formula	symmetry	system	theory	remark	result	experiment
molybdenum disulphide (MoS2)	-	sheet, ε = +2% along the shortest lattice translation, zero transverse strain	REBO (force field)	-	wavenumber of the lowest-lying optical phonon at the Brillouin zone centre (negative if imaginary) 281.3 cm⁻¹	-
spinel cadmium aluminum selenide	-	-	PET-OMAD-S (machine-learned potential)	without LO-TO splitting	highest optical phonon frequency at Γ 368 cm⁻¹	-
InAlB2N4	No. 6	+1% isotropic strain within the (010) plane	r²SCAN	-	largest B–ligand distance in the first coordination shell 1.541 angstrom; out-of-plane strain ε⊥ for the (010) orientation -0.260 %	-
CdMnTe2	I-42d	-	SevenNet-l3i5 (machine-learned potential)	not the ground state	formation energy from the elements -0.29 eV/atom	-
BiSbSeTe2	Cm	-	PBE+D3(BJ)	-	mean atomic volume 30.5 Å3/atom	-
BaSrHf2O6	No. 123	-2% isotropic strain within the (001) plane	GGA-PBE	-	lattice constant a 4.101 angstrom; cell parameter along the c axis 8.451 angstrom; density 7.920 g/cm^3; mean nearest-neighbour distance 2.233 angstrom; smallest first-neighbour distance of oxygen 2.051 angstrom; largest O–ligand distance in the first coordination shell 2.142 angstrom	-
InSc2N3	No. 139	-	r²SCAN	-	elastic tensor component C33 340.0 GPa; elastic tensor component C44 149.1 GPa; Poisson's ratio νH in the Hill approximation 0.224; polycrystalline longitudinal sound velocity 8.181 km/s; transverse wave speed cT in a polycrystalline solid 4.877 km/s; Debye temperature from elastic constants 703.8 K	-
TiNiSi2	P4/mmm	-	GGA-PBEsol	-	lattice constant a 3.771 angstrom; cell parameter along the c axis 3.497 angstrom; density 5.434 g/cm^3; mean nearest-neighbour distance 2.571 angstrom; smallest first-neighbour distance of silicon 2.571 angstrom; largest Si–ligand distance in the first coordination shell 2.666 angstrom	-
pyrochlore Lu2Ti2O7	Fd-3m	at 4 GPa	vdW-DF2	doubtful	hole eff. mass (directional harmonic avg.) 1.189 m₀	-
Ru3Se4	-	sheet	GGA-PBEsol	-	mean nearest-neighbour distance 2.434 angstrom; thickness between the outermost atoms 10.68 angstrom; lattice constant a 3.184 angstrom; mean first-shell distance at the Ru site 2.813 angstrom	-
Si2GeO6	C2	-	GW (G₀W₀@PBE)	-	calculated E_gap 7.64 eV	-
K2HF	No. 123	biaxially strained by +3% in the (110) plane, cell otherwise fixed	GGA-PBEsol	-	electron effective mass 0.73 m₀	-
BiIn2SbTe6	-	sheet, uniaxial strain of -2% parallel to the shortest primitive vector	MACE-MPA-0 (machine-learned potential)	-	total energy per atom referenced to zero strain 2.114 meV per atom; uniaxial stress (tension positive) -1.056 N/m	-
brannerite-type zinc metavanadate	-	uniaxial strain ε = -2.4% along [010]	GGA-PBEsol	doubtful: the cell isn't fully relaxed	mean atomic volume 10.9 Å3/atom	unstrained ZnV2O6 (C2): volume = 11.07 Å³/atom (diffraction)
rock-salt potassium chloride	No. 225	-	PBE0	-	calculated E_gap 7.13 eV	band gap = 8.5 eV (rock-salt, approximate)
Cu2CaSnSe4	No. 121	-	GGA-PBEsol	-	formation energy from the elements -0.61 eV/atom	-
EuNb2O6	P4/mmm	-1% uniaxial strain along [001]	GGA-PBEsol	-	mean strain normal to the load axis 0.266 %	-
silver nitrate (AgNO3)	No. 161	uniaxial strain ε = -2% along [0001]	GGA-PBEsol	-	total energy per atom referenced to zero strain 0.462 meV per atom; uniaxial stress σ (positive in tension) -0.389 GPa	-
Ba2ScTaO6	No. 123	-	PET-OMat-S (machine-learned potential)	-	bulk elastic modulus 141 GPa	-
PbCaVO4	I4mm	-	revTPSS	-	electronic density of states near the Fermi level (within about 0.2 eV) 0.261 states/eV per atom; spin polarisation of the electronic states near the Fermi level 85.14 %; maximum local spin moment 0.905 μ_B	-
KSrHfBiO6	No. 131	-	GGA-PBEsol	-	density 7.195 g/cm^3; mean nearest-neighbour distance 2.230 angstrom; lattice constant a 5.824 angstrom; cell parameter along the c axis 8.303 angstrom	-
BaCdOSe	No. 63	-	LDA	-	hole eff. mass (directional harmonic avg.) 0.389 m₀	-
Na2LaNdO4	No. 119	uniaxial strain ε = +2% along [110]	GGA-PBEsol	doubtful: the cells may be in different spin or electronic states, so their differences needn't come from the stated change	maximum local spin moment 2.832 μ_B; total energy per atom referenced to zero strain -33.01 meV per atom	-
Fe4Co3Pd	P4/mmm	P4/mmm order with 33% unlike pairs	LDA	-	magnetization M 2.02 μB per atom	-